{"compound": "RbAuI3", "space_group": "C2/m", "method": "vdW-DF2", "unit-cell edge length a [Å]": 13.369, "b [Å]": 8.142, "unit-cell edge length c [Å]": 9.379, "crystallographic angle β [degrees]": 116.27, "measured": "a = 13.447, b = 7.873, c = 8.767 Å (single crystal, 200 K, single-crystal X-ray diffraction, on the paper's own axes)"}
{"compound": "ReO3-type ScF3", "method": "r2SCAN+D4", "bulk elastic modulus [GPa]": 100, "measured": "bulk modulus = 60 GPa (powder, high-pressure diffraction in silicone oil)"}
{"compound": "CeB6", "space_group": "Pm-3m", "method": "r2SCAN+D3", "unit-cell edge length a [Å]": 4.112, "measured": "a = 4.138 Å (cubic)"}
{"compound": "Ni3S2", "space_group": "R32", "method": "revTPSS", "formation energy [eV per atom]": -0.29, "measured": "formation enthalpy = -202.9 kJ/mol, or -0.4206 eV/atom (298 K)"}
{"compound": "dolomite CaMg(CO3)2", "space_group": "R-3", "method": "B3LYP", "average volume per atom [Å^3/atom]": 10.9, "measured": "volume = 10.67 Å³/atom (297 K, diffraction)"}
{"compound": "LuNi", "space_group": "Pnma", "method": "PET-OMATPES (a learned potential that was trained on r2SCAN), at its own relaxed structure and not DFT's", "formation energy [eV per atom]": -0.49, "measured": "formation enthalpy = -95 kJ/mol, or -0.49 eV per atom (give or take 0.023, by high-temperature direct synthesis calorimetry)"}
{"compound": "AlTi4N3 MAX phase", "method": "HSEsol", "single-crystal elastic constant C33 [GPa]": 425, "single-crystal elastic constant C44 [GPa]": 186, "single-crystal elastic constant C66 [GPa]": 176}
{"compound": "L12 TmIn3", "method": "AM05", "unit-cell edge length a [Å]": 4.533, "measured": "a = 4.455 Å (diffraction)"}
{"compound": "Au", "space_group": "Fm-3m", "method": "HSE06+D3", "average volume per atom [Å^3/atom]": 16.7, "measured": "volume = 16.88 Å³/atom (293 K, diffraction)"}
{"compound": "baghdadite (Ca3ZrSi2O9)", "method": "revPBE+D3", "static k value": 12.5, "measured": "static permittivity = 10.6 (cuspidine, ceramic, microwave frequency)"}
{"compound": "double perovskite Ba2MgWO6", "space_group": "Fm-3m", "method": "DFT-PBE", "formation energy [eV per atom]": -2.74}
{"compound": "Ca12Al14O33", "space_group": "I-4", "system": "structure from r2SCAN relaxation", "method": "DFT-HSE06", "calculated minimum direct energy gap [eV]": 3.17, "measured": "Ca12Al14O33 (I-43d): band gap = 6.5 eV (undoped insulator, to cage conduction band)"}
{"compound": "Ba9SrTi10O30", "space_group": "P4", "method": "DFT-HSE06", "formation energy [eV per atom]": -3.23}
{"compound": "B1 MgS", "method": "DFT-HSE06", "high-frequency dielectric constant": 4.95, "measured": "electronic permittivity = 5.11 (rock-salt)"}
{"compound": "Tl3PS4", "space_group": "Pnma", "method": "OFR2", "unit-cell edge length a [Å]": 8.781, "b [Å]": 10.741, "unit-cell edge length c [Å]": 8.987, "measured": "a = 8.733, b = 10.849, c = 8.959 Å (diffraction, on the paper's own axes)"}
{"compound": "YInO3", "space_group": "P63cm", "method": "r2SCANh", "high-frequency dielectric constant": 3.84}